DFT results

| Formula | Space group | System | Functional | Remark | Volume [Å³/atom] | lab value |
|---|---|---|---|---|---|---|
| ordered AlSb₀.₂₅P₀.₇₅ | P-43m, cubic | - | r²SCAN | - | 22.5 | - |
| ordered Hf₀.₅Ti₀.₅B | Pmc2₁, orthorhombic | +1% uniaxial deformation along [100] | GGA-PBEsol | - | 11.7 | - |
| NaCl-type BaSe | - | - | GGA-PBE | - | 37.3 | volume 35.94 Å³/atom (diffraction) |
| ordered In₀.₅Al₀.₅Bi | R3m, rhombohedral | (0001)-plane biaxial strain: +0.8% | GGA-PBEsol | - | 35.1 | - |
| intermetallic TiTaCo₃Al₃ | Pmm2, orthorhombic | at 6 GPa | EAM (force field) | doubtful: it relaxed to a cell whose proportions differ from the given one's by over 8% | 14.0 | - |
| SnReSe2Te2 | Pm | - | rev-vdW-DF2 | - | 25.6 | - |
| intermetallic TaWCo₆ | P-6m2, hexagonal | +2.4% uniaxial deformation along [11-20] | GGA-PBEsol | - | 11.5 | - |
| intermetallic Y₂Au₂MgSn | P3m1, trigonal | - | GGA-PBE | - | 23.9 | - |
| Mg6SeTe5 | Cm | - | GGA-PBEsol | - | 32.1 | - |
| AgAuCo2In8 | P422 | - | GGA-PBEsol | - | 19.6 | - |
| WReS₄ (tungsten rhenium sulfide) | P-6m2, hexagonal | - | PBE+D3(BJ) | - | 17.2 | - |
| HfTa₂ZrSi₄ (hafnium tantalum zirconium silicide) | Pmm2, orthorhombic | (001)-plane biaxial strain: +2% | PET-OMat-S (machine-learned potential) | - | 17.3 | - |
| NaI (sodium iodide) | Fm-3m, cubic | (111)-plane biaxial strain: -0.5% | GGA-PBE | - | 35.1 | unstrained NaI (Fm-3m): volume 33.90 Å³/atom (diffraction) |
| ordered InP₀.₈Sb₀.₂ | R3m, rhombohedral | - | PET-OMat-S (machine-learned potential) | - | 28.3 | - |
| CuPt-ordered In₀.₅Ga₀.₅Sb | - | (0001)-plane biaxial strain: -0.8% | GGA-PBE | - | 32.6 | - |
| In3GaP4 | Amm2 | Amm2 order | GGA-PBEsol | - | 24.0 | - |